Simulation summary

Q: What does GGA-PBEsol give for ordered NaBr$_{0.75}$Cl$_{0.25}$ [Pm$\bar{3}$m, no. 221]?
A: The lowest optical-branch frequency at the BZ center (negative for an imaginary mode) is 54.37 cm⁻¹, the ε$_{∞}$ (isotropic average) is 2.840, the n$_{avg}$ (long-wavelength limit, mean over directions) is 1.685 and the signed birefringence (n$_{ε}$ − n$_{ω}$) is 0.000.

Task: estimate the GGA-PBE result for ordered KCl$_{0.5}$Br$_{0.5}$ [R$\bar{3}$m, no. 166].
Answer: lowest optical-branch frequency at the BZ center (negative for an imaginary mode) 78.74 cm⁻¹

Task: estimate the PET-MAD-S 1.6 (machine-learned potential) result for Bi1 Cl9 K3 Sb1 [P3m1, no. 156].
Answer: lowest optical-branch frequency at the BZ center (negative for an imaginary mode) -53.30 cm⁻¹

Task: estimate the PET-OMAD-S (machine-learned potential) result for As2 Ga3 Sb1 [I$\bar{4}$m2, no. 119].
Answer: lowest optical-branch frequency at the BZ center (negative for an imaginary mode) 60.75 cm⁻¹

Task: estimate the PBE+D3(BJ) result for elemental selenium [P3$_{1}$21, no. 152] (at p = 1.5 GPa).
Answer: lowest optical-branch frequency at the BZ center (negative for an imaginary mode) 136.2 cm⁻¹

Q: What does GGA-PBE give for ordered AlP$_{0.5}$As$_{0.5}$ [P3m1, no. 156] (at the lattice parameters of Ga$_{2}$PAs)?
A: The lowest optical-branch frequency at the BZ center (negative for an imaginary mode) is 88.30 cm⁻¹ and the ε$_{∞}$ (isotropic average) is 8.826.

Q: What does PET-OMAD-S (machine-learned potential) give for the Zr-Al-Cd compound Zr$_{4}$AlCd [P$\bar{6}$m2, no. 187]?
A: The lowest optical-branch frequency at the BZ center (negative for an imaginary mode) is 63.64 cm⁻¹.

Q: What does SCAN give for As1 Br1 Na4 [I4/mmm, no. 139]?
A: The lowest optical-branch frequency at the BZ center (negative for an imaginary mode) is 28.28 cm⁻¹.

Task: estimate the GGA-PBEsol result for the strontium copper sulfide SrCu$_{2}$S$_{2}$ [I4/mmm, no. 139].
Answer: lowest optical-branch frequency at the BZ center (negative for an imaginary mode) 80.42 cm⁻¹

Task: estimate the GGA-PBEsol result for ordered HgS$_{0.25}$Se$_{0.75}$ [P3m1, no. 156].
Answer: lowest optical-branch frequency at the BZ center (negative for an imaginary mode) 19.70 cm⁻¹

Task: estimate the MACE-MPA-0 (machine-learned potential) result for C1 O4 Si1 [F$\bar{4}$3m, no. 216].
Answer: lowest optical-branch frequency at the BZ center (negative for an imaginary mode) -201.7 cm⁻¹

Task: estimate the PBE+D3(BJ) result for In2TeSe [R3m].
Answer: lowest optical-branch frequency at the BZ center (negative for an imaginary mode) 35.70 cm⁻¹

Q: What does Tersoff (force field) give for ordered Ge$_{0.75}$Si$_{0.25}$ [C2/m, no. 12] (uniaxial [001] strain of +2%)?
A: The lowest optical-branch frequency at the BZ center (negative for an imaginary mode) is 111.9 cm⁻¹.

Q: What does GGA-PBE give for cubic BaZrO3 [Pm-3m] (+1.6% biaxial strain in the (110) plane)?
A: The lowest optical-branch frequency at the BZ center (negative for an imaginary mode) is 73.05 cm⁻¹ and the ε$_{∞}$ (isotropic average) is 4.887.
Measurements on unstrained BaZrO3 (Pm-3m) find an electronic permittivity of 4.

Task: estimate the MEAM (force field) result for beta-CuPd ((001) in-plane biaxial strain of +1%).
Answer: lowest optical-branch frequency at the BZ center (negative for an imaginary mode) 170.9 cm⁻¹

Q: What does CHGNet 0.3.0 (machine-learned potential) give for ordered Sr$_{0.5}$Ca$_{0.5}$FeO$_{3}$ [P4/mmm, no. 123]?
A: The lowest optical-branch frequency at the BZ center (negative for an imaginary mode) is -136.0 cm⁻¹.

Task: estimate the GGA-PBE result for 4H-carborundum ((0001) in-plane biaxial strain of +3%).
Answer: lowest optical-branch frequency at the BZ center (negative for an imaginary mode) 190.2 cm⁻¹ and ε$_{∞}$ (isotropic average) 7.294
Experimentally, unstrained SiC (4-layer polytype, P63mc) has an electronic permittivity of 6.56 (in the basal plane, long-wavelength limit of Cauchy fit to measured indices).

Q: What does PET-MAD-S 1.6+D3(BJ) (machine-learned potential) give for ordered RuGe$_{0.25}$Si$_{0.75}$ [R3, no. 146]?
A: The lowest optical-branch frequency at the BZ center (negative for an imaginary mode) is 128.9 cm⁻¹.

Task: estimate the MACE-MPA-0 (machine-learned potential) result for the palladium cobalt silicide PdCo$_{3}$Si$_{4}$ [R3, no. 146].
Answer: lowest optical-branch frequency at the BZ center (negative for an imaginary mode) 122.7 cm⁻¹

Task: estimate the SevenNet-0 (machine-learned potential) result for ScInO3 [C2/m].
Answer: lowest optical-branch frequency at the BZ center (negative for an imaginary mode) 47.46 cm⁻¹

Task: estimate the rVV10 result for Pd1 S1 Se1 [P2$_{1}$/c, no. 14] (uniaxial [001] strain of -0.5%).
Answer: lowest optical-branch frequency at the BZ center (negative for an imaginary mode) 30.35 cm⁻¹

Task: estimate the PET-OMat-S (machine-learned potential) result for the Fe-Co-Ni compound Fe$_{2}$Co$_{3}$Ni$_{3}$ [Pmmm, no. 47].
Answer: lowest optical-branch frequency at the BZ center (negative for an imaginary mode) 148.8 cm⁻¹

Task: estimate the PET-OMAD-S (machine-learned potential) result for stage-1 LiC$_{6}$ ((0001) in-plane biaxial strain of -3%).
Answer: lowest optical-branch frequency at the BZ center (negative for an imaginary mode) 229.0 cm⁻¹

Q: What does MACE-MPA-0 (machine-learned potential) give for Zr4HfCN4 [R3m]?
A: The lowest optical-branch frequency at the BZ center (negative for an imaginary mode) is 80.05 cm⁻¹.